{"formula": "MgCd2Zn3O6", "sg": "R3", "xc": "r2SCAN", "remark": "without LO-TO splitting", "highest-frequency Γ mode without LO–TO splitting [1/cm]": 578}
{"formula": "V2Co3Ni", "sg": "Cmmm", "case": "under 5 GPa", "xc": "HSE06", "remark": "without LO-TO splitting", "highest-frequency Γ mode without LO–TO splitting [1/cm]": 337}
{"formula": "PtCd2", "sg": "Cmcm", "xc": "PBEsol", "remark": "without LO-TO splitting", "highest-frequency Γ mode without LO–TO splitting [1/cm]": 171}
{"formula": "2H-WTe2", "sg": "P6_3/mmc", "case": "+1% [0001] uniaxial strain", "xc": "rev-vdW-DF2", "remark": "without LO-TO splitting", "highest-frequency Γ mode without LO–TO splitting [1/cm]": 239}
{"formula": "β-InSe", "xc": "r2SCAN+D3(BJ)", "remark": "without LO-TO splitting", "highest-frequency Γ mode without LO–TO splitting [1/cm]": 228, "measured": "highest zone-centre phonon 226.7 cm⁻¹ (single crystal, Raman)"}
{"formula": "Ta8Pd", "sg": "I4/mmm", "xc": "PET-MAD-S 1.6 (machine-learned potential)", "remark": "without LO-TO splitting", "highest-frequency Γ mode without LO–TO splitting [1/cm]": 163}
{"formula": "CoRh2Pt", "sg": "I-4m2", "xc": "r2SCAN", "remark": "without LO-TO splitting", "highest-frequency Γ mode without LO–TO splitting [1/cm]": 241}
{"formula": "Fe2Pt3", "sg": "I4/mmm", "xc": "MACE-MPA-0 (machine-learned potential)", "remark": "without LO-TO splitting", "highest-frequency Γ mode without LO–TO splitting [1/cm]": 247}
{"formula": "Fe6Co4NiPd", "sg": "C2/m", "xc": "PET-OMat-S (machine-learned potential)", "remark": "without LO-TO splitting", "highest-frequency Γ mode without LO–TO splitting [1/cm]": 299}
{"formula": "ScPtP", "sg": "P-6m2", "xc": "HSE06", "remark": "without LO-TO splitting", "highest-frequency Γ mode without LO–TO splitting [1/cm]": 362}
{"formula": "Al3P2Sb", "sg": "P3m1", "case": "-2.4% uniaxial strain along [11-20]", "xc": "r2SCAN", "remark": "without LO-TO splitting", "highest-frequency Γ mode without LO–TO splitting [1/cm]": 445}
{"formula": "Ti2Ir3Al", "sg": "P4/mmm", "xc": "PBEsol", "remark": "without LO-TO splitting", "highest-frequency Γ mode without LO–TO splitting [1/cm]": 368}
{"formula": "IrAg2CuAl4", "sg": "P3m1", "xc": "PET-MAD-S 1.6 (machine-learned potential)", "remark": "without LO-TO splitting", "highest-frequency Γ mode without LO–TO splitting [1/cm]": 367}
{"formula": "Hg2Zn4S3Se3", "sg": "P3m1", "case": "-2% [0001] uniaxial strain", "xc": "PET-OMAD-S (machine-learned potential)", "remark": "without LO-TO splitting", "highest-frequency Γ mode without LO–TO splitting [1/cm]": 332}
{"formula": "Ta3W5", "sg": "Im-3m", "xc": "vdW-DF2", "remark": "without LO-TO splitting", "highest-frequency Γ mode without LO–TO splitting [1/cm]": 193}
{"formula": "BeCdSeTe", "sg": "Pmm2", "case": "+1.5% uniaxial strain along [001], other dimensions held", "xc": "PBEsol", "remark": "without LO-TO splitting", "highest-frequency Γ mode without LO–TO splitting [1/cm]": 462}